First-principles data

We ran r²SCAN on a lutetium atom occupying a lanthanum lattice site (Lu_La) (10-fold site) in La-Pt compound La₃Pt₂ in R3̄ (1 in 18) and found that its lattice constant a is 9.073 Å, its lattice constant c is 17.44 Å, its mean distance from the doped site to its 10 nearest neighbours is 3.235 Å and its change in volume per atom is -1.164 %.
When an iridium atom occupying a nickel lattice site (Ir_Ni) in Ti-Ni compound Ti₂Ni in Fd3̄m (1 in 8) is calculated with r²SCAN, the lattice constant a is 11.29 Å, the mean distance from the doped site to its 12 nearest neighbours is 2.730 Å and the change in volume per atom is 1.315 %.
When Na substituting for Pb (site 2 of 7) in Pb7S3Se3Te in Cm (1 in 21) is calculated with r²SCAN, the lattice constant a is 7.494 Å, the lattice constant b is 4.310 Å, the lattice constant c is 24.94 Å, the mean distance from the doped site to its 6 nearest neighbours is 3.044 Å and the change in volume per atom is -1.085 %.
When Ca2IrRh3 in R-3m is calculated with r²SCAN, the lattice constant a is 5.347 Å and the lattice constant c is 12.87 Å.
We ran r²SCAN on TiAl3-type InPd₃ in I4/mmm and found that its lattice constant a is 4.132 Å and its lattice constant c is 7.490 Å. As measured, it has a = 4.1, c = 7.476 Å.
When a tin atom occupying an iron lattice site (Sn_Fe) (next to 2 Fe and 6 Si) in iron silicide (Fe₂Si) in P3̄m1 (1 in 24) is calculated with r²SCAN (remark: doubtful: the cells may be in different spin or electronic states, so their differences needn't come from the stated change), the lattice constant a is 4.014 Å, the lattice constant c is 4.906 Å, the mean distance from the doped site to its 8 nearest neighbours is 2.653 Å and the change in volume per atom is 7.459 %.
We ran r²SCAN on a carbon atom occupying a nitrogen lattice site (C_N) in AlBNP in Pmc2₁ (1 in 8) and found that its lattice constant a is 3.203 Å, its lattice constant b is 5.778 Å, its lattice constant c is 5.031 Å, its mean distance from the doped site to its 2 nearest neighbours is 1.609 Å and its change in volume per atom is 0.550 %.
We ran r²SCAN on Li substituting for Pd in Y2RhPd in P4/mmm (1 in 8) and found that its lattice constant a is 3.449 Å, its lattice constant c is 6.999 Å, its mean distance from the doped site to its 8 nearest neighbours is 3.084 Å and its change in volume per atom is 0.647 %.
When a lead atom occupying an indium lattice site (Pb_In) in wolframite-type VInO₄ (1 in 4) is calculated with r²SCAN, the lattice constant a is 4.790 Å, the lattice constant b is 5.654 Å, the lattice constant c is 4.982 Å, the mean distance from the doped site to its 6 nearest neighbours is 2.290 Å and the change in volume per atom is 2.300 %.
We ran r²SCAN on Co2Pd3Ni3 in Cm and found that its lattice constant a is 10.98 Å, its lattice constant b is 2.639 Å and its lattice constant c is 8.718 Å.
When Bi2InO4F in C2/m is calculated with HSE, the lattice constant a is 10.71 Å, the lattice constant b is 3.419 Å, the lattice constant c is 6.840 Å, the density is 9.044 g/cm³, the mean distance to the nearest neighbour is 2.264 Å and the β of the conventional cell is 115.4 °.
We ran rVV10 on manganese iodide (MnI₄) in P1̄ and found that its lattice constant a is 6.882 Å, its lattice constant b is 7.496 Å and its lattice constant c is 7.496 Å.
When Au substituting for Pt (site 3 of 3) in PuPt5 in Cm (1 in 30) is calculated with GGA-PBEsol, the lattice constant a is 9.090 Å, the lattice constant b is 5.252 Å, the lattice constant c is 5.257 Å, the mean distance from the doped site to its 6 nearest neighbours is 2.654 Å and the change in volume per atom is 0.375 %.
We ran GGA-PBEsol on Ba2IrAuGe in P4/nmm and found that its lattice constant a is 4.345 Å, its lattice constant c is 15.87 Å, its density is 8.165 g/cm³, its mean distance to the nearest neighbour is 2.914 Å and its shortest distance between two atoms is 2.506 Å.
When 1T-PdS₂ in P3̄m1 is calculated with r2SCAN+D3(BJ), the lattice constant a is 3.556 Å, the lattice constant c is 4.766 Å, the density is 5.428 g/cm³, the mean distance to the nearest neighbour is 2.392 Å and the mean distance from S to its 3 nearest neighbours is 2.392 Å. Experimentally, PdS2 (phase not stated) has a density of 4.92 g/cm³ (phase prepared at 63 kbar, 1450 C, pycnometry).
We ran r²SCAN on Cd3AsCl2Br in Pm and found that its lattice constant a is 7.045 Å, its lattice constant b is 4.490 Å and its lattice constant c is 7.426 Å.
We ran r²SCAN on Mg substituting for Pb in Zr5Pb3Sb in P63/mcm (1 in 12) and found that its lattice constant a is 8.902 Å, its lattice constant c is 6.053 Å, its mean distance from the doped site to its 9 nearest neighbours is 3.133 Å and its change in volume per atom is -0.045 %.
When the Fe-Co-Pd-Ni compound Fe₆Co₂Pd₃Ni in P4mm is calculated with GGA-PBEsol, the lattice constant a is 2.664 Å and the lattice constant c is 20.48 Å.
When a bismuth atom occupying a selenium lattice site (Bi_Se) (site 1 of 2) in VMo₂Se₂Te₄ in P3m1 (1 in 8) is calculated with r2SCAN+rVV10, the lattice constant a is 3.518 Å, the lattice constant c is 20.98 Å, the mean distance from the doped site to its 3 nearest neighbours is 2.892 Å and the change in volume per atom is 1.211 %.
When Al4N3P in Pm is calculated with r²SCAN, the lattice constant a is 5.288 Å, the lattice constant b is 3.278 Å and the lattice constant c is 5.756 Å.
We ran r²SCAN on a cadmium atom occupying an indium lattice site (Cd_In) (site 4 of 5) in AlIn₅As₃Sb₃ in Pm (1 in 10) and found that its lattice constant a is 7.671 Å, its lattice constant b is 4.405 Å, its lattice constant c is 10.87 Å, its mean distance from the doped site to its 4 nearest neighbours is 2.706 Å and its change in volume per atom is -0.339 %.
When Ba substituting for Sr in Sr2Ca2Au in C2/m (1 in 12) is calculated with r²SCAN (remark: doubtful: the cells may differ in a second way, such as a distortion that only some of them made, so their differences needn't come from the stated change), the lattice constant a is 8.483 Å, the lattice constant b is 13.82 Å, the lattice constant c is 8.084 Å, the mean distance from the doped site to its nearest neighbour is 3.223 Å and the change in volume per atom is 1.218 %.
We ran r²SCAN on a molybdenum atom occupying a tungsten lattice site (Mo_W) (site 1 of 3) in tungsten nitride (W₂N₃) in Cm (1 in 12) and found that its lattice constant a is 4.990 Å, its lattice constant b is 8.588 Å, its lattice constant c is 5.336 Å, its mean distance from the doped site to its 6 nearest neighbours is 2.081 Å and its change in volume per atom is -0.154 %.
We ran r²SCAN on a palladium atom occupying a rhodium lattice site (Pd_Rh) in Sc-Rh-Ga compound ScRhGa₅ in P4/mmm (1 in 4) and found that its lattice constant a is 4.218 Å, its lattice constant c is 6.633 Å, its mean distance from the doped site to its 8 nearest neighbours is 2.538 Å and its change in volume per atom is 0.429 %.
When Cd3Hg2Te5 in Cm is calculated with r²SCAN, the lattice constant a is 15.38 Å, the lattice constant b is 4.646 Å and the lattice constant c is 11.37 Å.
We ran r2SCAN+D3(BJ) on a silicon atom occupying a gallium lattice site (Si_Ga) in ordered Ga₀.₅Al₀.₅Te in P6̄m2 (1 in 8) and found that its lattice constant a is 4.078 Å, its lattice constant c is 17.06 Å, its mean distance from the doped site to its 4 nearest neighbours is 2.562 Å and its change in volume per atom is -0.359 %.
We ran r²SCAN on hafnium tantalum carbide (Hf₅Ta₂C₇) in C2/m and found that its lattice constant a is 5.611 Å, its lattice constant b is 3.240 Å and its lattice constant c is 18.65 Å.
We ran r²SCAN on a zinc atom occupying a palladium lattice site (Zn_Pd) in zirconium palladium silicide (ZrPdSi) in Pnma (1 in 8) and found that its lattice constant a is 6.621 Å, its lattice constant b is 3.913 Å, its lattice constant c is 7.603 Å, its mean distance from the doped site to its 12 nearest neighbours is 2.844 Å and its change in volume per atom is 0.015 %.
We ran r²SCAN on a molybdenum atom occupying an iridium lattice site (Mo_Ir) in strontium iridium oxide (Sr₅Ir₃O₁₂) in P6̄2m (1 in 6) (remark: doubtful: the cells may be in different spin or electronic states, so their differences needn't come from the stated change) and found that its lattice constant a is 9.848 Å, its lattice constant c is 3.288 Å, its mean distance from the doped site to its 6 nearest neighbours is 2.003 Å and its change in volume per atom is 0.893 %.
When the Sr-Pd-Au compound Sr₈Pd₅Au in I4̄ is calculated with r²SCAN, the lattice constant a is 9.433 Å and the lattice constant c is 9.386 Å.
We ran r²SCAN on K substituting for V in B2 VRu in Pm-3m (1 in 16) and found that its lattice constant a is 3.014 Å, its mean distance from the doped site to its 8 nearest neighbours is 2.788 Å and its change in volume per atom is 2.794 %.
We ran r²SCAN on Mn substituting for Nb in A15 Nb3Ge in Pm-3n (1 in 24) and found that its lattice constant a is 5.134 Å, its mean distance from the doped site to its 14 nearest neighbours is 2.983 Å and its change in volume per atom is -0.719 %.